DFT results

crystal; symmetry; method; remark; result; observed
Ce3Pd3Bi4; I-43d; vdW-DF2; -; total magnetic moment per atom 0.1 μ_B/atom; -
Ca4GdO(BO3)3; Cm; vdW-DF-cx; -; "effective isotropic shear modulus μ 40.6 GPa; orientation-averaged Young's modulus 108 GPa; isotropic transverse contraction ratio 0.327; C11 167 GPa; C12 66.6 GPa; C13 83.2 GPa"; -
scheelite-type barium molybdate(VI); -; DFT-PBE; -; mean atomic volume 17 Å^3/atom; volume 16.67 Å³/atom (298 K, diffraction)
beta-iron(II) sulphate; -; RPBE; -; local spin moment on Fe 3.32 μ_B; FeSO4 (orthorhombic, Cmcm): ordered moment 4.1 μB (for Fe, 4.2 K)
Ba3Gd2P4S16; Pbcn; rev-vdW-DF2; -; E_f -1.3 eV/atom; -
TiAl3-type TaPd3; -; optB88-vdW; -; mean atomic volume 16 Å^3/atom; volume 15.01 Å³/atom (diffraction)
α-Al2O3; R-3c; MS2; -; "longitudinal sound speed cl 10.9 km/s; transverse sound velocity vt 6.39 km/s; Debye temperature (ΘD) 1032 K"; longitudinal speed of sound 11000 m/s (sapphire, single crystal), transverse speed of sound 6.373 km/s (polycrystal, 298 K, ultrasonic interferometry), Debye temperature 1030 K (corundum, 298 K, from elastic constants, from room-temperature elastic moduli)
BaMn2P2; I4/mmm; PBE+U; in its own antiferromagnetic order; total magnetic moment per atom 0.0 μ_B/atom; -
cubic gallium(III) antimonide; -; r2SCANh; -; "effective isotropic shear modulus μ 36.9 GPa; orientation-averaged Young's modulus 90.7 GPa; isotropic transverse contraction ratio 0.228; C11 90.1 GPa; C12 38.5 GPa; C13 38.5 GPa"; shear modulus 34.2 GPa (isotropic average of measured elastic constants), Young's modulus 88 GPa (zincblende, isotropic polycrystal average), Poisson's ratio 0.3 (sphalerite), C11 88.87 GPa (single crystal, 293 K, ultrasonic), C12 40.4 GPa (single crystal, 298 K, adiabatic)
EuSe2; I4/mcm; optB86b-vdW; -; local spin moment on Eu 6.69 μ_B; -
GdPd; Cmcm; optB88-vdW; in its own antiferromagnetic order; total magnetic moment per atom 0.0 μ_B/atom; -
sillenite Bi12GeO20; -; optB86b-vdW; -; "C33 126 GPa; C44 26.8 GPa; C66 26.8 GPa"; C44 25.5 GPa (cubic, single crystal)
Zn2MoO4(TeO3); P21; r2SCANh; -; calculated lowest direct bandgap 4.69 eV; -
antifluorite sodium monosulfide; Fm-3m; vdW-DF-cx; -; "C33 52.8 GPa; C44 17.0 GPa; C66 17.0 GPa"; C44 21.3 GPa (antifluorite)
Na2SrGeS4; R3c; rev-vdW-DF2; -; mean atomic volume 23 Å^3/atom; volume 23.15 Å³/atom (296 K, diffraction)
Cs2MgSn3Se8; P212121; DFT-PBEsol; -; "lattice parameter a 7.892 Å; unit-cell edge length b 12.705 Å; cell length c 18.384 Å"; a = 7.905, b = 12.766, c = 18.474 Å (293 K, diffraction, on the paper's own axes)
rutile titanium(IV) oxide; -; revPBE+D3; -; "lattice parameter a 4.604 Å; cell length c 2.956 Å"; a = 4.58 Å (rutile)
Cu4O3; I41/amd; vdW-DF3-opt2; in its own antiferromagnetic order; total magnetic moment per atom 0.0 μ_B/atom; -
C16 Zr2Ni; I4/mcm; optB88-vdW; -; "longitudinal sound speed cl 4.52 km/s; transverse sound velocity vt 1.62 km/s; Debye temperature (ΘD) 204 K"; longitudinal speed of sound 4.3 km/s (tetragonal CuAl2-type, 300 K, ultrasonic sound velocity), transverse speed of sound 1.801 km/s (tetragonal CuAl2-type, 300 K, ultrasonic sound velocity), Debye temperature 228 K (polycrystal, 295 K, from elastic constants, from measured room-temperature speeds of sound)
Bi4GeTe7; P-3m1; vdW-DF-cx; -; E_f -0.2 eV/atom; formation enthalpy -231.7 kJ/mol, or -0.2001 eV/atom (powder, 298 K, EMF of concentration cells)
cadmium monoantimonide; Pbca; DFT-r2SCAN; -; "lattice parameter a 6.544 Å; unit-cell edge length b 8.325 Å; cell length c 8.637 Å"; a = 6.47 Å (300 K, on the paper's own axes)
β-MgMoO4; C2/m; DFT-r2SCAN; -; E_f -2.5 eV/atom; formation enthalpy -329.9 kcal/mol (298 K)
fluorite-type strontium dichloride; Fm-3m; HSE06+D3; -; E_f -2.8 eV/atom; formation enthalpy -828.4 kJ/mol (298 K)
MnSn2; I4/mcm; DFT-r2SCAN; -; mean atomic volume 21 Å^3/atom; volume 20.13 Å³/atom (diffraction)
gadolinium hexaboride; Pm-3m; RPBE; in its own antiferromagnetic order; total magnetic moment per atom 0.0 μ_B/atom; -
rock-salt ZrC; Fm-3m; DFT-PBEsol; -; E_f -0.9 eV/atom; formation enthalpy -0.956 eV/atom (298 K)
caesium antimony bromide; P-3m1; r2SCAN0; -; "lattice parameter a 7.974 Å; cell length c 9.764 Å"; a = 7.93, c = 9.716 Å
dithallium oxide; R-3m; DFT-HSE06; -; calculated lowest direct bandgap 1.38 eV; -
half-Heusler ZrCoSb; -; r2SCAN+rVV10; -; lattice parameter a 6.047 Å; a = 6.068 Å (MgAgAs type (half-Heusler))
Cu2NiSn; Fm-3m; r2SCAN+rVV10; -; atomization energy per atom 4.11 eV/atom; -
NaCl-type ytterbium(II) selenide; -; optB86b-vdW; -; lattice parameter a 5.789 Å; a = 5.932 Å (NaCl type, 298 K)
L21 Co2TiSi; -; PBE+D3; -; total magnetic moment per atom 0.5 μ_B/atom; saturation moment per atom 0.49 μB (L2_1)